Calculated properties

## Rb2AlCrO4 [C2]
PBE results
largest atomic moment: 2.18 μB
magnetisation: 0.26 T
lead of parallel spins over the best other order: 6 meV per magnetic atom

## LaScGe [I4/mmm]
r2SCAN results
formation energy: -0.83 eV per atom

## Ti$_{2}$V$_{2}$C$_{3}$P [P6$_{3}$/mmc]
r2SCAN results
density: 5.20 g/cm³
cohesive energy: 6.49 eV/atom
states at Fermi level: 0.54 per eV per atom

## Ba$_{2}$LuNbO$_{6}$ [C2/m], gap: HSE06, wavelength: 589, thickness: 500
an independent-particle absorption spectrum (r2SCAN, shifted to HSE06's gap) results
calculated height of the onset of absorption above the band gap: 0.00 eV
spread of the onset of absorption between polarisations: 0.00 eV
absorption coefficient at 589 nm: 0.00 per μm
limiting solar efficiency of a film 500 nm thick: 0.0 %
refractive index at 589 nm: 2.12
birefringence at 589 nm: 0.001

## antiperovskite Co$_{3}$PdN
r2SCAN results
largest atomic moment: 1.74 μB
magnetisation: 1.21 T
size of the spin polarisation at Fermi level: 82 %
lead of parallel spins over the best other order: 91 meV per magnetic atom
observed: Co3PdN (Pm-3m): ordered moment = 1.2 μB (film, for Co, magnetometry)

## ScNbO$_{3}$ [R32]
r2SCAN results
formation energy: -3.03 eV per atom

## LuIn [P4/mmm]
r2SCAN results
bulk modulus: 66 GPa

## CoGeO3(OH) [P21], no spin
r2SCAN results
volume: 7.9 Å³ per atom

## CsInSn2Te6 [P1]
HSEsol results
calculated band gap: 1.71 eV

## CaFe2F6 [Fddd]
r2SCAN+U results
formation energy: -3.05 eV per atom

## BiI3-type vanadium tribromide
r2SCAN+rVV10 results
formation energy: -1.16 eV per atom
observed: formation enthalpy = -433.5 kJ/mol (298 K)

## Rb3AlF6 [Fm-3m]
HSE06 results
calculated least direct gap: 8.49 eV

## FrCuF3 [C2221]
r2SCAN results
magnetic moment: 0.00 μB per atom

## Ruddlesden–Popper Cs$_{2}$SnI$_{2}$Cl$_{2}$
r2SCAN results
electronic permittivity by r2SCAN: 4.07

## Mn$_{5}$F$_{16}$ [P$\bar{1}$]
r2SCAN+U results
largest atomic moment: 4.15 μB
magnetisation: 0.81 T
lead of parallel spins over the best other order: 3 meV per magnetic atom

## Ba$_{2}$AlTaN$_{4}$ [I$\bar{4}$]
r2SCAN results
calculated band gap: 2.61 eV

## vanadium(III) orthophosphate [P3$_{1}$21]
r2SCAN+U results
calculated least direct gap: 2.30 eV

## Si$_{2}$O$_{3}$ClF [Pc]
r2SCAN+rVV10 results
formation energy: -2.81 eV per atom

## YCuSi [P-62m]
PBE results
magnetic moment: 0.00 μB per atom

## thallium metaniobate [Ima2]
HSE06 results
calculated band gap: 1.67 eV

## U$_{3}$Pt$_{3}$Sn$_{4}$ [I$\bar{4}$3d]
PBE results
density: 12.74 g/cm³
energy above competing phases: 20 meV/atom
cohesive energy: 5.28 eV/atom
states at Fermi level: 1.65 per eV per atom

## FeVWO$_{7}$ [P$\bar{1}$]
r2SCAN+U results
volume: 17.6 Å³ per atom

## ZnS2O7 [C2]
r2SCAN results
formation energy: -1.38 eV per atom

## BaMn2GeAs [P4/mmm]
PBE results
volume: 21.9 Å³ per atom

## Cu$_{3}$AsS$_{4}$ [Pmn2$_{1}$]
PBE results
density: 4.38 g/cm³
energy above competing phases: -11 meV/atom
cohesive energy: 3.43 eV/atom
states at Fermi level: 0.07 per eV per atom
observed: density = 4.45 g/cm³ (enargite, natural mineral)

## Sc$_{3}$Ni$_{3}$GeAs$_{2}$ [P$\bar{6}$2m]
r2SCAN results
magnetic moment: 0.00 μB per atom

## GeSi$_{2}$O$_{6}$ [I$\bar{4}$2d]
PBE results
density: 2.64 g/cm³
energy above competing phases: 14 meV/atom
cohesive energy: 5.88 eV/atom

## ZnAl2Se4 [I-4]
r2SCANh results
volume: 24.1 Å³ per atom
observed: volume = 23.58 Å³/atom (diffraction)

## PtSeS [P3m1]
HSE06 results
calculated band gap: 0.68 eV

## KSeH [P2$_{1}$/m]
r2SCAN+rVV10 results
volume: 24.9 Å³ per atom

## beryllium carbonate [Pna2$_{1}$]
r2SCAN results
magnetic moment: 0.00 μB per atom

## K$_{5}$ScS$_{4}$ [I$\bar{4}$]
r2SCAN+rVV10 results
volume: 33.2 Å³ per atom